Simulation summary

Compound & Space group & System & Functional & Remark & Result & lab value \\
\hline
CoCrS2Br2 & - & ultrathin sheet & revPBE & - & density of states within about 0.2 eV of the Fermi level 0.239 states/eV per atom; spin polarisation near the Fermi level 30.72 %; largest spin moment on one atom 3.038 μB & - \\
Ge & Ia-3 & +1.5% biaxial strain in the (110) plane & Tersoff (force field) & - & energy relative to the unstrained cell 3.847 meV/atom; mean in-plane stress, positive in tension 1.927 GPa & - \\
SnMoTe4 & P21/m & at 4 GPa & PBE+D3(BJ) & doubtful & density of states within about 0.4 eV of the Fermi level 0.474 states/eV per atom & - \\
sodium titanium chromium oxide (Na4Ti3Cr2O12) & No. 1 & - & PBE+U & - & energy of formation -2.67 eV/atom & - \\
ilmenite CdSnO3 & R-3 & +0.8% uniaxial strain along [0001] & PBEsol & - & energy relative to the unstrained cell 0.255 meV/atom; uniaxial stress, positive in tension 1.009 GPa & - \\
Fe-Co-Ni compound FeCoNi2 & No. 216 & - & PBEsol & - & energy of formation 0.04 eV/atom & - \\
cadmium thallium tin antimonide (CdTl2SnSb4) & No. 8 & - & PET-OMAD-S (machine-learned potential) & - & lowest optical phonon at the zone centre (negative if imaginary) 25.49 cm⁻¹ & - \\
Zn2TiSnO6 & R3 & +1% uniaxial strain along [0001] & vdW-DF2 & - & mean electron mass 1.26 m_e & - \\
Ti3GeO8 & No. 65 & -1.2% biaxial strain parallel to (010) & PBE & - & volume 10.2 Å³/atom & - \\
lutetium scandium tantalum oxide (LuScTa2O8) & No. 3 & - & SevenNet-l3i5 (machine-learned potential) & - & energy of formation -3.24 eV/atom & - \\
ordered GaP0.5As0.5 & No. 115 & lattice parameters set to Al2PAs values & PBE & - & bulk modulus 70 GPa & - \\
sodium tantalum niobium oxide (Na2TaNbO6) & No. 146 & +3% (0001) biaxial strain, out-of-plane dimension fixed & r2SCAN & - & energy relative to the unstrained cell 19.45 meV/atom; mean in-plane stress, positive in tension 7.811 GPa & - \\
ordered W0.75Mo0.25 & No. 166 & - & PBEsol & - & density of states within about 0.2 eV of the Fermi level 0.493 states/eV per atom; mean Fermi velocity 7.733 10⁵ m/s & - \\
WReS2Te2 & No. 187 & - & PBE & doubtful: it includes the strain energy of another functional's geometry & energy of formation -0.08 eV/atom & - \\
Sc4N3F3 & No. 5 & - & PET-MAD-S 1.6 (machine-learned potential) & - & volume 12.8 Å³/atom & - \\
HfS2 (hafnium disulfide) & - & ultrathin sheet & PBEsol & - & ionization energy 6.29 eV & - \\
LuNbO4 (lutetium niobate) & No. 115 & pressure: 4 GPa & r2SCAN & - & change in volume -2.035 % & - \\
NaAgCoO2 & C2/m & - & PBE+U & - & lattice constant a 13.11 Å; lattice constant b 3.274 Å; lattice constant c 8.376 Å; β of the conventional cell 128.0 ° & - \\
LaCuOSe (lanthanum copper oxyselenide) & No. 129 & - & PBEsol & - & volume 17.4 Å³/atom & volume 18.19 Å³/atom (diffraction) \\
Al3PAs2 & P3m1 & - & PBEsol & - & hole mass (harmonic mean over directions) 0.258 m_e & - \\
tungsten arsenide (W2As3) & No. 12 & +1.6% [100] uniaxial strain & PBE & - & density of states within about 0.2 eV of the Fermi level 0.392 states/eV per atom; energy relative to the unstrained cell 1.535 meV/atom; uniaxial stress, positive in tension 1.636 GPa & - \\
Co3GeSnS2 & No. 166 & - & PBEsol & - & energy of formation -0.41 eV/atom & - \\
GaP (gallium phosphide) & No. 166 & +2% biaxial strain parallel to (11-20) & PBEsol & - & lowest optical phonon at the zone centre (negative if imaginary) 73.27 cm⁻¹ & - \\
Mg7ZnSe8 & Cmmm & - & PBEsol & - & theoretical band gap 0.94 eV & - \\